Calculated properties

Within rigid-ion Morse (force field), monoclinic TiGe2O6 (C2/c) is found to have a volume per atom of 12.9 A^3/atom.

Within GGA-PBEsol, delta-PbCsI3 (Pnma) is found to have a volume per atom of 43.8 A^3/atom. Experiment gives it a volume of 47.46 Å³/atom (295 K, diffraction).

Within r2SCAN+D3(BJ), tetragonal HgCdSe2 (P-4m2) is found to have a volume per atom of 28.8 A^3/atom.

Within vdW-DF-C09, monoclinic SiSn (Cm) is found to have a volume per atom of 27.4 A^3/atom.

Within LDA, SnSi3Ge4 (Amm2) is found to have a volume per atom of 22.7 A^3/atom.

delafossite CuYO2 (R-3m) was studied in SevenNet-0 (machine-learned potential), where its volume per atom equals 15.8 A^3/atom.

monoclinic YLaC2I2 (Cm) was studied in PBE+D3(BJ), where its volume per atom equals 25.7 A^3/atom.

Sc2PBr3 (P4/mmm) was studied in LDA, where its volume per atom equals 23.7 A^3/atom.

monoclinic Zn3HgTeSe3 (Cm) was studied in PET-MAD-S 1.6 (machine-learned potential), where its volume per atom equals 25.8 A^3/atom.

Within PBE+D3(BJ), monoclinic W3NbS3Se5 (Pm) is found to have a volume per atom of 19.2 A^3/atom.

CoFe (P-6m2) was studied in MACE-MPA-0 (machine-learned potential), where its volume per atom equals 11.6 A^3/atom. Experimentally, CoFe (Pm-3m) has a volume of 11.66 Å³/atom (diffraction).

Ga2AlP3 (P3m1) was studied in GGA-PBEsol, where its volume per atom equals 20.2 A^3/atom.

Within PET-OMat-S (machine-learned potential), rhombohedral PdNiCoRuSi8 (R3m) is found to have a volume per atom of 14.3 A^3/atom.

CoSnCl6 (R3) was studied in rev-vdW-DF2, where its volume per atom equals 24.0 A^3/atom.

Within PET-OMat-S (machine-learned potential), face-centered cubic Cd is found to have a volume per atom of 22.7 A^3/atom. As measured, Cd (P63/mmc) has a volume of 21.59 Å³/atom (diffraction).

rhombohedral Ga2TeSe (R3m) was studied in LDA, where its volume per atom equals 26.3 A^3/atom.

Within GGA-PBE, B2 AlCo (Pm-3m) is found to have a volume per atom of 11.7 A^3/atom.

SnGe (P-3m1) was studied in GGA-PBE, where its volume per atom equals 30.1 A^3/atom.

tetragonal ZnO (P4_2/mnm) was studied in LDA, where its volume per atom equals 11.9 A^3/atom. Experimentally, ZnO (P63mc) has a volume of 11.80 Å³/atom (diffraction).

Within r²SCAN, monoclinic Ge2SeTe (Cm) is found to have a volume per atom of 25.8 A^3/atom.

B1 InN was studied in GGA-PBE, where its volume per atom equals 13.3 A^3/atom. In the lab, InN (P63mc) shows a volume of 15.39 Å³/atom (diffraction).

Within PET-OMAD-S (machine-learned potential), trigonal Si2CGe (P3m1) is found to have a volume per atom of 14.9 A^3/atom.

Within PET-OMat-S (machine-learned potential), tetragonal HgZnS2 (P-4m2) is found to have a volume per atom of 23.4 A^3/atom.

cubic ZrBaO3 (Pm-3m) was studied in MACE-MPA-0 (machine-learned potential), where its volume per atom equals 15.4 A^3/atom. In the lab, it shows a volume of 14.73 Å³/atom (diffraction).